Simulation summary

Crystal	Symmetry	Case	Theory	Remark	Result	measured
tetragonal CrO (chromium(II) oxide)	P4_2/mmc, #131	start: HSE06	spin-polarised G0W0@HSE06	-	energy of the lowest unoccupied d state relative to the CBM (G0W0 on HSE06) 0.24 eV	-
hexagonal CsZn3Sn3Cl13	P6_3, #173	-	r²SCAN	-	cell volume per atom 30.1 Å³ per atom	-
monoclinic B3O4F	P2_1/c, #14	-	r²SCAN	-	cell volume per atom 12.4 Å³ per atom	-
rhombohedral K3Au3P2	R-3m, #166	-	PBE	-	theoretical E_gap 1.14 eV	-
KBaPb6	P-6m2	-	r2SCAN+rVV10	-	enthalpy of formation -0.34 eV atom⁻¹	-
trigonal TiRu3Sn2	P-3m1, #164	-	r²SCAN	-	cell volume per atom 15.7 Å³ per atom	-
monoclinic Cs2SnTeS2	C2/m, #12	-	HSE06	-	theoretical E_gap 2.84 eV	-
SrCaSb	P4/nmm	-	r2SCAN+rVV10	the magnetic order is undecided	net magnetic moment μ 0.33 μB/atom	-
alpha-europium(II) metaborate	-	-	r²SCAN	the magnetic order is undecided	maximum on-site magnetic moment 6.76 Bohr magnetons; saturation magnetization 0.96 T; min(E_non-FM) − EFM 0.0 meV per magnetic atom	-
rhombohedral Ra3Cd2O3S2	R3m, #160	-	r²SCAN	-	net magnetic moment μ 0.00 μB/atom	-
trigonal CsCr3O8	P-3m1, #164	-	r2SCAN+U	-	maximum on-site magnetic moment 2.28 Bohr magnetons; saturation magnetization 0.00 T; min(E_non-FM) − EFM -11 meV per magnetic atom	-
monoclinic Ag2CuFeO4	P2/m, #10	-	r2SCAN+U	-	cell volume per atom 12.1 Å³ per atom	-
Mg2CdBi2	P-3m1	-	r²SCAN	-	net magnetic moment μ 0.00 μB/atom	-
tetragonal CuO (cupric oxide)	P4_2/mmc, #131	-	PBEsol	-	cell volume per atom 10.7 Å³ per atom	CuO (C2/c): volume = 10.13 Å³/atom (diffraction)
monoclinic KSc(SO4)2	C2, #5	-	PBE0	-	theoretical E_gap 6.57 eV	-
monoclinic CsNbI4Cl2	Cm, #8	-	HSEsol	-	cell volume per atom 39.8 Å³ per atom	-
tetragonal CsNa2TaSe4	I-42m, #121	-	r²SCAN	-	net magnetic moment μ 0.00 μB/atom	-
cristobalite-like boron phosphate	-	-	PBE	-	cell volume per atom 11.0 Å³ per atom	volume = 10.38 Å³/atom (diffraction)
EuNiP	P63/mmc	-	r²SCAN	-	enthalpy of formation -1.09 eV atom⁻¹	-
tetragonal Zr4SiTe2	I4/mcm, #140	-	PBE	-	cell volume per atom 22.4 Å³ per atom	-
rhombohedral Rb3Cu3Bi2	R-3m, #166	-	r2SCAN+rVV10	-	theoretical Eg^dir 1.42 eV	-
Li8GdAg	P4/mmm	-	r²SCAN	-	enthalpy of formation -0.02 eV atom⁻¹	-
monoclinic Y2NCl3	C2/c, #15	-	r²SCAN	-	cell volume per atom 21.9 Å³ per atom	Y2NCl3 (C2/m): volume = 21.86 Å³/atom (diffraction)
cubic Rb2CeBr6	Fm-3m, #225	-	r2SCAN+rVV10	-	cell volume per atom 35.3 Å³ per atom	-
Mn2CrO4	Fd-3m	-	r²SCAN	-	crystallographic density Dx 4.89 g cm⁻³; decomposition energy ΔEd (compound minus competing phases) 222 meV atom⁻¹; cohesive energy Ec 5.04 eV atom⁻¹	-
orthorhombic CaCu2O3	Cmmm, #65	-	r²SCAN	-	crystallographic density Dx 5.03 g cm⁻³; decomposition energy ΔEd (compound minus competing phases) 38 meV atom⁻¹; cohesive energy Ec 4.63 eV atom⁻¹	-
rhombohedral MnGeTe3	R-3, #148	-	r²SCAN	-	r2SCAN-calculated anisotropy field Ba -38.7 T; hardness parameter κ calculated with r2SCAN 0.00; upper limit of (BH)_max in r2SCAN 0 kJ/m³; magnetization μ_0M (r2SCAN) 0.33 T	-
tetragonal LiRuGe	P4/nmm, #129	-	PBE	-	enthalpy of formation -0.23 eV atom⁻¹	-
tetragonal RaFe2Se4	I4/m, #87	-	r2SCAN+rVV10	-	cell volume per atom 25.9 Å³ per atom	-
rhombohedral LiBF4 (lithium tetrafluoroborate)	R-3, #148	-	r2SCAN+rVV10	-	incompressibility 32 GPa	-
βII-lithium manganese silicate	-	-	PBE	-	enthalpy of formation -2.25 eV atom⁻¹	-
orthorhombic KAuTe	Cmme, #67	-	r²SCAN	-	enthalpy of formation -0.70 eV atom⁻¹	-